Calculated properties

compound & space group & case & theory & cell volume per atom [Å^3/atom] & observed \\
\hline
CdTe2 & P-421m & - & r2SCAN+rVV10 & 33.2 & - \\
RbBa2GeO4F & I4/mcm & - & r²SCAN & 17.7 & - \\
Zr₅ReOs₄ & R3̄m & - & r²SCAN & 17.6 & - \\
half-Heusler ZrNiGe & F4̄3m & - & r²SCAN & 16.7 & - \\
Cs₆MgTl₆Ge₆ & R3̄ & - & r²SCAN & 40.4 & - \\
Zr₂TiGeO₈ & I4̄2m & - & r²SCAN & 10.4 & - \\
In₂Ga₂AsP₃ & C2 & - & r²SCAN & 23.4 & - \\
HfTiO₂S₂ & P2₁ & - & r2SCAN+rVV10 & 14.1 & - \\
SrCu₉Ge₄ & I4/mcm & - & r²SCAN & 14.3 & volume = 14.55 Å³/atom (diffraction) \\
OsTc₃N₂ & P3m1 & - & r²SCAN & 11.2 & - \\
La2Be2SiO7 & C2/c & - & HSE06 & 11.4 & - \\
bismuth orthoniobate (BiNbO₄) & Pnna & nonmagnetic calculation & HSE06 & 14.0 & BiNbO4 (Pnna): volume = 13.83 Å³/atom (diffraction) \\